- CsFeI2Br (C2/m), 120° spiral magnetic order: PBEsol+U (remark: doubtful: the run may have ended in a false, metastable or unconverged electronic or spin state) max. atomic spin moment ms 3.651 Bohr magnetons, relative energy ΔE (FM start = 0) -0.749 meV per Fe atom
- PdFe (Pm-3m): optB86b-vdW (remark: not the ground state) max. atomic spin moment ms 3.032 Bohr magnetons [measured: PdFe (CuAuI type, P4/mmm): ordered moment 2.85 μB (for Fe)]
- La2Mn2O5 (Pbam): DFT-PBEsol max. atomic spin moment ms 3.218 Bohr magnetons
- BaVAs2O8 (C2/m), at a pressure of 15 GPa: DFT-HSE06 max. atomic spin moment ms 0.972 Bohr magnetons
- C12H11Cl3CoN6 (P-1): HSE06+D3(BJ) max. atomic spin moment ms 2.632 Bohr magnetons
- rosiaite-type MnSb2O6: HSEsol max. atomic spin moment ms 4.625 Bohr magnetons [measured: MnSb2O6 (trigonal chiral P321): ordered moment 4.6 μB (for Mn, 2.6 K, neutron powder diffraction)]
- Sn2Cr3Te8 (C2/m): M06-SX max. atomic spin moment ms 3.560 Bohr magnetons
- Cs2MnCl5Br (I4mm), spins 120° spiral: BLYP max. atomic spin moment ms 2.924 Bohr magnetons, energy relative to the solution from a ferromagnetic initial guess -1.171 meV per Mn atom
- CsNiF3 (Pm-3m): PBEsol+SOC (remark: not the ground state) max. atomic spin moment ms 1.725 Bohr magnetons, maximum on-site orbital magnetic moment (absolute value) 0.202 Bohr magnetons [measured: CsNiF3 (P63/mmc): ordered moment 2.26 μB (for Ni, neutron diffraction)]
- RbTiBr3 (P63/mmc): DFT-r2SCAN (remark: doubtful: the k-mesh, or the interpolation on it, may be too coarse) max. atomic spin moment ms 1.103 Bohr magnetons
- RbCuMnTe2 (I-4m2): DFT-PBEsol max. atomic spin moment ms 4.074 Bohr magnetons
- Li5RuO4 (C2/m): HSE12s max. atomic spin moment ms 2.440 Bohr magnetons
- CuCr4AlSe8 (F-43m): DFT-HSE06 max. atomic spin moment ms 3.193 Bohr magnetons
- C8H5NiS5 (P21): DFT (LDA) max. atomic spin moment ms 0.322 Bohr magnetons
- LaCuSb2O7Cl (P4/mmm): HSE12s max. atomic spin moment ms 0.848 Bohr magnetons
- ScV2O6 (C2/m): DFT-r2SCAN max. atomic spin moment ms 0.531 Bohr magnetons
- H2MnO2 (C2/m): vdW-DF-C09 max. atomic spin moment ms 4.481 Bohr magnetons [measured: H2MnO2 (trigonal, P-3m1): ordered moment 4.9 μB (for Mn, 4.2 K)]
- VSn2Pt2S10 (P-3m1): r2SCAN+D3(BJ) max. atomic spin moment ms 1.341 Bohr magnetons
- Ca3FeNb2O9 (P-3m1): optB88-vdW max. atomic spin moment ms 0.000 Bohr magnetons
- BiY2FeO6 (R3): PBEsol+U (remark: not the ground state) max. atomic spin moment ms 4.109 Bohr magnetons
- MnPdSeS3 (Cm): DFT-HSE06 max. atomic spin moment ms 3.546 Bohr magnetons
- Na2AlNiO4 (P2/m): DFT-HSE06 (remark: not the ground state) max. atomic spin moment ms 0.891 Bohr magnetons
- CuF2 (Cmce), at the lattice parameters of AuF2: rMGGAC max. atomic spin moment ms 0.844 Bohr magnetons [measured: CuF2 (P21/c): ordered moment 0.75 μB (for Cu, at 1.9 K, by neutron diffraction, on a powder)]
- cubic perovskite KMnCl3: DD-r2SCANH max. atomic spin moment ms 4.585 Bohr magnetons [measured: KMnCl3 (orthorhombic, Pnma): ordered moment 3.78 μB (for Mn, 1.4 K)]
- LaFe2BiO6 (R-3): DFT-PBEsol (remark: not the ground state) max. atomic spin moment ms 3.866 Bohr magnetons
- ScMnCl5 (C2/c), spins up-down-up-down: DFT-PBEsol max. atomic spin moment ms 4.078 Bohr magnetons, energy relative to the solution from a ferromagnetic initial guess -5.099 meV per Mn atom
- LaFeO3 (R-3c), udud magnetic order: DFT-r2SCAN max. atomic spin moment ms 3.807 Bohr magnetons [measured: LaFeO3 (Pnma): ordered moment 4.6 μB (for Fe)]
- BaIrPtO6 (P312), +1% biaxial strain in the (0001) plane, other dimensions held: M06-SX max. atomic spin moment ms 1.608 Bohr magnetons
- RbPrSe2 (R-3m): DFT-HSE06 max. atomic spin moment ms 1.989 Bohr magnetons
- Na2CoSe2 (Ibam), spins up-up-down: DFT-HSE06 max. atomic spin moment ms 2.459 Bohr magnetons
- Mn2NiO8 (P-3), spins parallel: rev-vdW-DF2 max. atomic spin moment ms 1.203 Bohr magnetons
- CsMoBr6 (R-3m): DFT-HSE06 max. atomic spin moment ms 0.907 Bohr magnetons